Computed values

## trigonal Ge₃Sn₈C (P3m1), biaxially strained by -3% in the (0001) plane
MS2 results
density of electronic states g(E) within roughly 0.4 eV on either side of the Fermi level: 0.195 states/eV per atom

## CuAg6 (R-3m), at 10 GPa
DFT-PBEsol results
density of electronic states g(E) within roughly 0.2 eV on either side of the Fermi level: 0.272 states/eV per atom

## tetragonal GdHgAsO (P4/nmm)
DFT (LDA) results
largest local spin magnetic moment μ_spin: 6.847 μ_B

## Ga2F3 (C2/m)
PET-MAD-S 1.6 (machine-learned potential) results
V/N: 14.3 Å³ per atom

## hexagonal intermetallic Au₅Ag (P6̄2m)
DFT-HSE06 results
remark: doubtful: it includes the strain energy of another functional's geometry
ΔEf: -0.01 eV per atom

## orthorhombic SrO₂ (strontium oxide) (Pnma)
HLE17 results
remark: doubtful: the k-points may have missed a band edge, or a crossing of bands
electron effective mass m*: 1.43 m_0

## tetragonal intermetallic Cd₂ScPd₃ (P4/mmm)
PET-OMat-S (machine-learned potential) results
V/N: 17.8 Å³ per atom

## NdMg2La (Fm-3m)
SOGGA results
remark: not the ground state
V/N: 29.1 Å³ per atom

## double perovskite Ba2MnWO6 (Fm-3m)
PET-OMat-S (machine-learned potential) results
remark: not the ground state
polycrystalline shear modulus in the Voigt-Reuss-Hill approximation: 61.40 GPa
modulus of elasticity (Hill average): 157.3 GPa
C11: 183.3 GPa
C12: 87.84 GPa
C44: 72.66 GPa
Poisson's ratio (Hill): 0.281

## trigonal Mn₂Ga₂S₅ (manganese gallium sulfide) (P3̄m1), FM state
rev-vdW-DF2 results
magnetization M: 1.01 Bohr magnetons per atom

## monoclinic NiPd₇B₄ (nickel palladium boride) (Cm), -0.8% strain applied along the [001] axis
DFT-r2SCAN results
density of electronic states g(E) within roughly 0.4 eV on either side of the Fermi level: 0.275 states/eV per atom
strain-induced change in total energy: 0.505 meV/atom
applied uniaxial stress (σ > 0 for tension): -1.709 GPa

## hexagonal Ti (P6/mmm)
SCAN results
V/N: 16.9 Å³ per atom
observed: Ti (P63/mmc): volume 17.64 Å³/atom (diffraction)